First-principles data

HfTiPd2Ge4 (P4mm) was studied in DFT (LDA), where its density of states N(E) averaged over approximately E_F ± 0.4 eV equals 0.578 states/eV per atom.

A (010)-oriented surface of Ti3Mo2Pt (Cmmm) (19.9-Å-thick slab) was studied in MS-PBEl (remark: doubtful: it includes the strain energy of another functional's geometry), where its γ_surf equals 2.26 J/m^2.

Within r2SCAN-L, CoNi4 (C2/m) (remark: doubtful: it includes the strain energy of another functional's geometry) is found to have an E_f of 0.01 eV per atom.

A (100)-oriented surface of Cd5STe4 (I-4m2) (6.8-Å-thick slab) was studied in hybrid DFT (HSE06), where its ionization potential equals 5.69 eV.

A neutral vacant Al site (VAl) in Ti2AgAl3 (R-3m) (cell size N_atoms = 24) was studied in hybrid DFT (HSE06) (remark: doubtful), where its total spin magnetic moment of the cell equals 9.917 μ_B and its maximum local spin moment equals 1.098 μ_B.

Hf4TaNb3N8 (Pm) was studied in SG4, where its density of states N(E) averaged over approximately E_F ± 0.4 eV equals 0.272 states/eV per atom.

Within PET-OMAD-S (machine-learned potential), In2AlGa5P6Sb2 (Pm) is found to have a bulk elastic modulus of 65 GPa.

Within r2SCAN+rVV10, CaAg6In6 (C2/m) is found to have a density of states N(E) averaged over approximately E_F ± 0.4 eV of 0.306 states/eV per atom.

A (010)-oriented surface of Sr3Mg2Au3Sn (Amm2) (13.5-Å-thick slab) was studied in HSE12s, where its density of states N(E) averaged over approximately E_F ± 0.2 eV equals 0.557 states/eV per atom.

Neutral Cd on the Hg site (CdHg) (site 3 of 3) in Cd4Hg3Te7 (P1) (28 atoms per supercell, pure elements as reference) was studied in DFT (r2SCAN), where its defect formation enthalpy ΔH_f equals -0.75 eV.

The neutral C interstitial (C_i) in Pd3Al (I4/mcm) (cell size N_atoms = 32) was studied in MS-PBEl, where its density of states N(E) averaged over approximately E_F ± 0.4 eV equals 0.414 states/eV per atom.

Within SevenNet-l3i5 (machine-learned potential), SrFeOsO6 (P312) is found to have an isotropic shear modulus μ (Hill approximation) of 33.61 GPa, an E_Hill of 88.47 GPa, a max. Γ phonon freq. (computed cell) of 736.2 cm^-1, a mixing enthalpy with respect to P-31m SrOs2O6 and P-31m SrFe2O6 of -216.2 meV/atom, a Poisson's ratio (Voigt–Reuss–Hill average) of 0.316 and a longitudinal wave velocity of the polycrystalline aggregate of 4.715 km s⁻¹.

Experiment gives Cs2MgCl4 (Pnma) a volume of 34.72 Å³/atom (diffraction). Within PET-MAD-S 1.6 (machine-learned potential), Cs2MgCl4 (I4/mmm) is found to have a V/N of 31.4 Å³ per atom.

A (0001)-oriented surface of Ti3Mo2 (R-3m) (18.3-Å-thick slab) was studied in HSE12s, where its density of states N(E) averaged over approximately E_F ± 0.2 eV equals 0.880 states/eV per atom.

Within DFT (r2SCAN), MoNi2Al (P4/mmm) is found to have a density of states N(E) averaged over approximately E_F ± 0.2 eV of 0.779 states/eV per atom and an average v_F of 3.961 10⁵ m/s.

Within DFT (r2SCAN), a (110)-oriented surface of LaYGa2 (P4/mmm) (15.3-Å-thick slab) is found to have a γ_surf of 1.00 J/m^2.